First-principles data

Y2SiCrO8 in I-4, on the lattice of Y2SiMoO8 | MGGAC | electron effective mass m* 3.06 m_0
C5H10N10O2 in P-1, at 0.5 GPa | r²SCAN+D3(BJ)-ATM (remark: doubtful) | electron effective mass m* 5.83 m_0
nevskite (BiSe), -0.75% uniaxial strain parallel to [1-100] | rVV10 | strain energy per atom 0.156 meV per atom | applied uniaxial stress (σ > 0 for tension) -0.318 GPa
chalcopyrite AgInSe2 in I-42d, no. 122, +0.5% (110) biaxial strain | HSE06 hybrid DFT | calculated minimum vertical band gap 0.980 eV | strain energy per atom 0.316 meV per atom | half-trace of the in-plane stress tensor (compression negative) 0.362 GPa; vs experiment: unstrained AgInSe2 (I-42d): band gap 1.19 eV (optical transmission edge)
Na3Mn2BiO6 in C2, +0.75% biaxial strain in the (001) plane | r2SCAN meta-GGA | highest spin magnetic moment among all atomic sites 3.671 μ_B | strain energy per atom 1.016 meV per atom | half-trace of the in-plane stress tensor (compression negative) 1.891 GPa
ZnIn2SnP4 in Amm2, no. 38 | HSE06 hybrid DFT | mean atomic volume 24.2 A^3/atom
Y2WMoSi2C in Cm, no. 8, +2% uniaxial strain parallel to [001] | PET-OMAD-S (machine-learned potential) | strain energy per atom 2.452 meV per atom | applied uniaxial stress (σ > 0 for tension) 2.179 GPa
NbMoSe4 in Pmma, no. 51 | HSE06+D3(BJ) | calculated energy gap 0.00 eV
LaYSn2Sb2O12 in P31m, no. 157, +0.75% (0001) biaxial strain | HSE06 hybrid DFT | calculated minimum vertical band gap 3.611 eV
hafnon (HfSiO4) | r2SCAN meta-GGA (remark: doubtful: the k-points may have missed a band edge, or a crossing of bands) | electron effective mass m* 4.78 m_0
TiPt2CoGe2 in P-6m2 | HSE06 hybrid DFT | D(E) averaged from about 0.2 eV below to about 0.2 eV above E_F 0.366 states/eV per atom | spin polarization around the Fermi energy 3.76 % | highest spin magnetic moment among all atomic sites 1.878 μ_B
MgZn5S6 in C222, no. 21, with the lattice vectors of MgCd5S6 | DFT (PBEsol) | B_0 25 GPa
2H-TaSe2, +2.4% uniaxial strain parallel to [1-100] | rVV10 | calculated energy gap 0.00 eV; vs experiment: unstrained TaSe2 (P63/mmc): band gap 0 eV (a metal, no gap)
Cu5PO4Te in P4/nmm, no. 129 | DFT (PBEsol) (remark: doubtful) | direction-averaged optical dielectric constant 10.27 | n_avg (long-wavelength limit, mean over directions) 3.204
WCr10 in C2/m, no. 12, +1% (010) biaxial strain, out-of-plane dimension fixed | r2SCAN meta-GGA | D(E) averaged from about 0.4 eV below to about 0.4 eV above E_F 0.673 states/eV per atom | strain energy per atom 5.003 meV per atom | half-trace of the in-plane stress tensor (compression negative) 6.562 GPa
InGaAlAs3 in P3m1, no. 156 | r2SCAN meta-GGA | electron effective mass m* 0.06 m_0
RuCo3Ni3 in R3m, no. 160, +0.75% (0001) biaxial strain | PBEsol+DMFT | largest lasting magnetic moment of any d shell in the paramagnetic regime 1.008 μ_B | largest instantaneous d-shell magnetic moment 1.700 μ_B | ratio of the quasiparticle effective mass to the band mass 2.297
SrScAgTe3 in C2/m, no. 12 | WC | enthalpy of formation -1.11 eV per atom
CsIn2P in I41/amd | r2SCAN meta-GGA | enthalpy of formation 0.25 eV per atom
SrCa2As2 in P-3m1, no. 164 | r2SCAN meta-GGA | electron effective mass m* 0.71 m_0
Pt4NiAl2Ru3 in Amm2, no. 38 | HSE06 hybrid DFT | D(E) averaged from about 0.2 eV below to about 0.2 eV above E_F 0.657 states/eV per atom
Ta3W2Nb3 in Imm2, no. 44, under 4 GPa | r2SCAN meta-GGA | mean atomic volume 17.1 A^3/atom
TaMo2W3Al2 in C2 | PET-OMat-S (machine-learned potential) | lowest Γ-point phonon frequency excluding acoustic modes (imaginary reported as negative) 99.67 cm⁻¹
C2ClNO in P-1, no. 2 | HSE06+D3 | electron effective mass m* 4.35 m_0